Computed values

formula & symmetry & case & theory & remark & formation energy [eV per atom] & measured \\
\hline
UNiSn5 intermetallic & P4/mmm, tetragonal & - & PET-OMat-S (machine-learned potential) & - & -0.1 & - \\
Ag3Rh3Cu6Al4 intermetallic & Cm, monoclinic & - & PBEsol & - & -0.3 & - \\
vanadium chromium boride (VCrB2) & P-1, triclinic & - & LDA & doubtful: it includes the strain energy of another functional's geometry & -0.8 & - \\
MgCd3SeTe3 & R3m & - & PBEsol & - & -0.6 & - \\
Ti3Mo2 intermetallic & R-3m, rhombohedral & - & MACE-MPA-0 (machine-learned potential) & - & -0.1 & - \\
Al4NP2As & Pm & - & PBEsol & - & -0.6 & - \\
barium lead rhodium germanide (BaPbRhGe2) & I4mm, tetragonal & - & LDA & - & -0.5 & - \\
Pb2ScBiSn2O9 & Cmmm, orthorhombic & - & MACE-MPA-0 (machine-learned potential) & - & -1.8 & - \\
WCo4Al5 intermetallic & P4/mmm, tetragonal & - & r²SCAN & - & -0.4 & - \\
MnW5 intermetallic & Cmmm, orthorhombic & FM spin arrangement & PBEsol & - & 0.1 & - \\
ordered MnAl1.5Ga1.5 & C222, orthorhombic & - & PET-OMat-S (machine-learned potential) & - & -0.1 & - \\
ScTiPd6 intermetallic & P4/mmm, tetragonal & - & PBEsol & - & -0.8 & - \\
MgV2O6 & P-31m & - & HSE06 & - & -2.4 & MgV2O6 (C2/m): formation enthalpy = -2200 kJ/mol (298 K, Kubaschewski's thermochemical tables) \\
MgZn2S3 & P-3m1 & - & r²SCAN & - & -1.0 & - \\
ordered Cd0.6Hg0.4S0.6Te0.4 & I-4m2, tetragonal & - & MS2 & doubtful: it includes the strain energy of another functional's geometry & -0.3 & - \\
MnPtCo2 intermetallic & P4/mmm, tetragonal & - & rMS-RPBEl & doubtful: it includes the strain energy of another functional's geometry & -0.1 & - \\
AuCd2GaS4 & I-42m & - & HSE06 & - & -0.6 & - \\
NiTaMo4 & Cmmm & - & AM05 & doubtful: it includes the strain energy of another functional's geometry & 0.1 & - \\
Ti4Mn3Ru intermetallic & Pmmm, orthorhombic & - & PBEsol & - & -0.4 & - \\
ordered In0.25Al0.5Ga0.25P0.75Sb0.25 & Ima2, orthorhombic & - & r²SCAN & - & -0.4 & - \\
ordered LaPd2As1.5Sb0.5 & P-4m2, tetragonal & - & HSE06 & doubtful: it includes the strain energy of another functional's geometry & -1.1 & - \\
gold indium tin antimonide (Au4In3Sn3Sb2) & R3m, rhombohedral & - & PBEsol & - & -0.1 & - \\
AlBrI2 & P-1, triclinic & - & r²SCAN+D3(BJ) & - & -1.2 & - \\
ordered ZrSi0.5Ge1.5 & C2, monoclinic & - & LDA & doubtful: it includes the strain energy of another functional's geometry & -0.6 & - \\
Ta4SiC5 & R3m, rhombohedral & - & PET-OMat-S (machine-learned potential) & doubtful: it includes the strain energy of another functional's geometry & 0.4 & - \\
LiScTaCoCu2Al3 & Pm, monoclinic & - & HSE06 & - & -0.2 & - \\
strontium nickel silicide (SrNiSi2) & Cmcm, orthorhombic & - & SevenNet-l3i5 (machine-learned potential) & - & -0.5 & - \\
PbCd3S3Te & R3m, rhombohedral & - & MACE-MPA-0 (machine-learned potential) & - & -0.5 & - \\
RbAlPH & P6_3mc, hexagonal & - & r²SCAN & - & -0.6 & - \\
Y6P3As2Bi & C2/m, monoclinic & - & PET-OMat-S (machine-learned potential) & - & -1.5 & - \\
cesium niobium oxide (Cs3NbO8) & I-42m, tetragonal & - & r²SCAN & - & -1.5 & - \\
Ruddlesden-Popper Ba4Zr3S10 & I4/mmm, tetragonal & - & MACE-MPA-0 (machine-learned potential) & - & -1.8 & - \\